DFT-HSE06 gives Tl<sub>2</sub>GeAs<sub>2</sub> (space group Ibam) a theoretical band-gap energy of 0.00 eV. DFT-HSE06 gives SrMgH<sub>2</sub>F<sub>2</sub> (space group Cmc2<sub>1</sub>) a theoretical band-gap energy of 4.82 eV. Experiment gives CsIO3 (R3m) a band gap of 4.2 eV (powder). G0W0 with spin-orbit coupling predicts that caesium iodate (CsIO<sub>3</sub>) (space group I-43m) has a theoretical band-gap energy of 5.11 eV. DFT-r2SCAN gives ordered K<sub>0.75</sub>Na<sub>0.25</sub>Cl (space group Pm-3m) a theoretical band-gap energy of 5.55 eV. DFT-HSE06 predicts that Cs<sub>3</sub>Ag<sub>3</sub>As<sub>2</sub> (space group R-3m) has a theoretical band-gap energy of 1.96 eV. DFT-HSE06 gives Re2Se3S (space group P-1) a theoretical band-gap energy of 1.77 eV. DFT-HSE06 predicts that Ba2BiSbO6 (space group C2/m) has a theoretical band-gap energy of 2.81 eV. r2SCAN+rVV10 gives K2LiScH6 (space group Fm-3m) a theoretical band-gap energy of 3.08 eV. GW (G0W0 from r2SCAN) gives MgGaCl<sub>3</sub> (space group R3m) a theoretical band-gap energy of 6.48 eV. r2SCAN+D4 gives PtAuSbTe<sub>3</sub> (space group P3m1) a theoretical band-gap energy of 0.00 eV. r2SCAN+rVV10 predicts that KSbTe<sub>2</sub> (space group Fd-3m) has a theoretical band-gap energy of 1.13 eV. DFT-r2SCAN gives Al(CN<sub>2</sub>)F (space group Pmmm) a theoretical band-gap energy of 2.51 eV.